DFT results

Calculations on AlSbO₄ (I4₁md) with r2SCAN meta-GGA yield a bulk modulus of 222 GPa.
With r2SCAN meta-GGA, we obtain for L12 UAl₃ a density of 6.72 g/cm³, an energy above competing phases of -37 meV/atom, a cohesive energy of 4.34 eV/atom and a states at Fermi level of 0.50 per eV per atom. As measured, it has a density of 6.8 g/cm³ (theoretical density).
Calculations on −1.5% strained Pt/Pd/Ru(0001) with VASP (RPBE) yield a d-band centre of -2.18 eV, a lowest exchange energy with the second layer of -0.02 eV, a height of OH above the scaling line of 0.34 eV, an overpotential of oxygen reduction of 0.439 V and an overpotential of hydrogen evolution of 0.01 V.
Calculations on NaOH (P2₁) with r²SCAN+rVV10 yield a volume of 9.5 Å³ per atom. As measured, NaOH (P21/m) has a volume of 10.98 Å³/atom (diffraction).
Calculations on ThNI (P4/nmm) with rev-vdW-DF2 yield a magnetic moment of 0.00 μB per atom.
Calculations on CaY₂CF₄ (R3m) with r2SCAN meta-GGA yield a magnetic moment of 0.00 μB per atom.
Calculations on intermetallic Ba₄Bi₃ (I-43d) with DFT (PBE) yield a formation energy of -0.95 eV per atom.
With r²SCAN+rVV10, we obtain for the (130) surface of BaMg2Pt (Cmcm) a surface energy of 0.79 J/m².
With r2SCAN meta-GGA, we obtain for BaSn(BO₃)₂ (R-3) an electronic permittivity by r2SCAN of 3.04.
Calculations on a crystal of MoTe₂ with titanium doping of 10^16.1 per cm³, thermally annealed at 600 °C following 800 °C growth at anion share 1 under hydrogen at 10^−4 bar with our DFT code (r²SCAN) yield a log10 of the holes per cm³ of 16.10, a log10 of the solubility per cm³ of 19.33 and a supersaturation of -0.751 eV.
With HSE06 hybrid DFT, we obtain for Dy₂MoSiO₈ (I-4m2) (remark: 4f levels left out) a calculated least direct gap of 3.20 eV.
Calculations on potassium beryllium arsenide (KBeAs) (P4/nmm) with r²SCAN+rVV10 yield a density of 3.27 g/cm³ and a cohesive energy of 3.10 eV/atom.